Crystal; Space group; Case; Functional; Remark; Result; lab value
trigonal NbTaCN; P3m1; (0001) plane strained biaxially by +2.4%; rSCAN; -; "near-Fermi-level density of states (DOS, window half-width ≈ 0.2 eV) 0.441 states/eV per atom; average Fermi velocity 4.672 10⁵ m/s"; -
hexagonal Y3CdAlS7 (yttrium cadmium aluminum sulfide); P6_3; (0001) plane strained biaxially by +0.75%; GGA-PBEsol; -; "strain-induced change in total energy 0.575 meV atom⁻¹; mean in-plane stress σ∥ (positive = tensile) 0.686 GPa"; -
monoclinic SnGeSi2O8; C2; (100) plane strained biaxially by -2.4%; rigid-ion Morse (force field); -; "strain-induced change in total energy 0.733 meV atom⁻¹; mean in-plane stress σ∥ (positive = tensile) -0.193 GPa"; -
HfTaO4; P21/c; -; GGA-PBEsol; -; volume per atom 12.0 Å³ per atom; -
hexagonal In2TeSe; P6_3mc; -; PET-OMAD-S+D3(BJ) (machine-learned potential); -; "stiffness matrix element C44 10.86 GPa; νH 0.300"; -
Sb4SeTe5; -; two-dimensional (2D) nanosheet, biaxial in-plane strain ε = +2%; GGA-PBE; -; IP 5.08 eV; -
rhombohedral silver indium diselenide (AgInSe2); R-3m; +2.4% [1-100] uniaxial strain; PET-OMat-S (machine-learned potential); -; volume per atom 23.4 Å³ per atom; unstrained AgInSe2 (I-42d): volume = 27.00 Å³/atom (diffraction)
wurtzite silicon carbide; -; input structure: wurtzite (B4); PET-MAD-S 1.6 (machine-learned potential); -; volume per atom 10.4 Å³ per atom; volume = 10.34 Å³/atom (diffraction)
orthorhombic CrSrOF4; Fdd2; -; PBE+U; -; ΔEf -3.16 eV/atom; -
monoclinic TaVO5 (tantalum vanadium oxide); Pm; under 20 GPa; GGA-PBE; -; "theoretical density 6.856 g cm⁻³; ⟨dNN⟩ 1.811 Å; shortest V–neighbor distance in the first coordination shell 1.689 Å; largest V–ligand distance in the first coordination shell 1.689 Å; volume strain εV -16.94 %"; -
trigonal lanthanum lutetium oxide (LaLuO3); P3m1; -; r²SCAN; -; volume per atom 14.4 Å³ per atom; -
tetragonal MoWO6 (molybdenum tungsten oxide); P4mm; (110) biaxial strain, ε∥ = +2.4%, ε⊥ = 0; CHGNet 0.3.0 (machine-learned potential); doubtful: the cells may differ in a second way, such as a distortion that only some of them made, so their differences needn't come from the stated change; strain-induced change in total energy 17.68 meV atom⁻¹; -
trigonal MoTiS2Se2; P3m1; -; rev-vdW-DF2; -; near-Fermi-level density of states (DOS, window half-width ≈ 0.2 eV) 0.330 states/eV per atom; -
orthorhombic Al2AsSb; Pmn2_1; -4.5% [010] uniaxial strain; GGA-PBEsol; doubtful; "average electronic part of the relative permittivity 11.17; mean long-wavelength refractive index 3.342"; -
H2TeO4; P212121; -; rev-vdW-DF2; doubtful; hole conductivity effective mass (directional harmonic mean) 5.154 m0; -
tetragonal BiScO2Te; I4mm; -; GGA-PBE; -; ΔEf -1.76 eV/atom; -
rhombohedral bromide of Millon's base (Hg2NBr); R3m; under 4 GPa; PET-OMat-S+D3(BJ) (machine-learned potential); -; volume per atom 22.3 Å³ per atom; -
SnC; P3m1; -; TASK; -; calculated Eg 1.18 eV; -
monoclinic ZrTi3O8 (zirconium titanium oxide); Cm; (100) plane strained biaxially by -2%; revPBE; -; calculated minimum direct energy gap 2.966 eV; -
rhombohedral Ba2HgGa2O6 (barium mercury gallium oxide); R-3m; -; GGA-PBEsol; doubtful; hole conductivity effective mass (directional harmonic mean) 1.170 m0; -
monoclinic CoPt4Pd3Si8 (cobalt platinum palladium silicide); Pm; +3.6% [100] uniaxial strain; GGA-PBEsol; -; volume per atom 14.5 Å³ per atom; -
rhombohedral Li4SrCTe; R3m; under 3 GPa; GGA-PBE; -; lowest Γ-point phonon frequency excluding acoustic modes (imaginary reported as negative) 72.63 cm^-1; -
Ge2SSe; Pmn21; -1% uniaxial strain along [100]; rev-vdW-DF2; -; "lattice parameter along the a axis 3.754 Å; unit cell dimension b 10.82 Å; cell parameter along the c axis 4.391 Å; theoretical density 4.772 g cm⁻³; ⟨dNN⟩ 2.511 Å; shortest S–neighbor distance in the first coordination shell 2.448 Å"; -
La2ScAlO6; P-6m2; -; GGA-PBE; -; calculated minimum direct energy gap 3.277 eV; -